First-principles data

- Ga2InP2As(010) surface in Imm2, #44, 6.0 Å thin film: DFT-r2SCAN surface energy 0.88 J/m²
- CdZnO2 in Pmc2_1, #26: DFT-PBE lattice constant a 3.440 Å, lattice constant b 6.072 Å, lattice constant c 5.579 Å, density 5.979 g/cm³, mean distance to the nearest neighbour 2.057 Å, shortest distance between two atoms 1.992 Å
- molybdenum phosphide (MoP) in P-6m2, #187: DFT (LDA) lattice constant a 3.192 Å, lattice constant c 3.153 Å, density 7.575 g/cm³, mean distance to the nearest neighbour 2.425 Å, shortest distance between two atoms 2.425 Å [experimental value: a = 3.226 Å (WC-type hexagonal, single crystal, 300 K, single-crystal X-ray diffraction), density 7.34 g/cm³ (hexagonal, 298 K)]
- anduoite (ruthenium diarsenide), neutral interstitial nitrogen, simulation box of 24 atoms: rSCAN net spin moment of the cell 1 μB, largest spin moment on one atom 0.297 μB